{"formula": "MgRuSi2O6", "sg": "C2/m", "xc": "MVS", "remark": "doubtful", "electron band mass [m0]": 2.67}
{"formula": "ZnAs", "sg": "P-1", "xc": "DFT-PBEsol", "average volume per atom [A^3/atom]": 20.3, "experimental value": "ZnAs (Pbca): volume = 19.49 Å³/atom (300 K, diffraction)"}
{"formula": "CsMgBeI5", "sg": "P1", "xc": "DFT-HSE06", "lowest zone-centre optic mode frequency (negative when imaginary) [cm^-1]": 19.25}
{"formula": "CsAuTe", "sg": "Cmcm", "xc": "DFT-PBEsol", "average high-frequency dielectric constant": 5.084, "directionally averaged long-wavelength refractive index": 2.255}
{"formula": "Au8Sn", "sg": "I4/mmm", "case": "constrained to the Pt8Sn lattice", "xc": "PBEsol+SOC", "remark": "doubtful", "average DOS within approximately ±0.2 eV of the Fermi level [states/eV per atom]": 0.280}
{"formula": "Sn3Pb5O12", "sg": "P1", "xc": "DFT-HSE06", "remark": "doubtful: it includes the strain energy of another functional's geometry", "energy relative to the composition-weighted average of Pb2O3 and Sn2O3 in their P21/c forms [meV per atom]": -72.06}
{"formula": "Ga3NP2", "sg": "Imm2", "case": "(001) biaxial strain, ε = +1.6%", "xc": "B1WC", "computed bandgap energy [eV]": 1.22}
{"formula": "AgAuTlBiCl6", "sg": "R3", "xc": "SG4", "electron band mass [m0]": 0.80}
{"formula": "Fr3HBrCl", "sg": "C2/m", "xc": "DFT-PBEsol", "average high-frequency dielectric constant": 2.929, "directionally averaged long-wavelength refractive index": 1.712}
{"formula": "Sn2TiSiO6", "sg": "R3", "case": "constrained to the Sn2HfSiO6 lattice", "xc": "rVV10", "computed bandgap energy [eV]": 1.43}
{"formula": "GaAlO3", "sg": "Pmn21", "xc": "BLYP", "formation enthalpy [eV per atom]": -2.40}
{"formula": "Rb2SeBr4", "sg": "I4/mmm", "case": "(110) biaxial strain, ε = -1%", "xc": "DFT-r2SCAN", "average volume per atom [A^3/atom]": 38.0}